DFT results

* TaSe2 (No. 166), [1-100], [11-20] shear strain component = +1.12%: r²SCAN+D3(BJ) (remark: without LO-TO splitting) highest Γ-point phonon frequency 269 cm⁻¹
* LuBi2O4Cl (P4/mmm): PET-OMat-S (machine-learned potential) (remark: without LO-TO splitting) highest Γ-point phonon frequency 537 cm⁻¹
* NiCoZrSi2 (No. 119), +2% [001] uniaxial strain: PBEsol (remark: without LO-TO splitting) highest Γ-point phonon frequency 498 cm⁻¹
* cinnabar (HgS) (No. 154), under biaxial strain of -1.6% in the (11-20) plane: PBEsol+D3 (remark: without LO-TO splitting) highest Γ-point phonon frequency 318 cm⁻¹ [experimental value: unstrained HgS (P3121): highest zone-centre phonon = 342 cm⁻¹ (Raman and infrared spectroscopy)]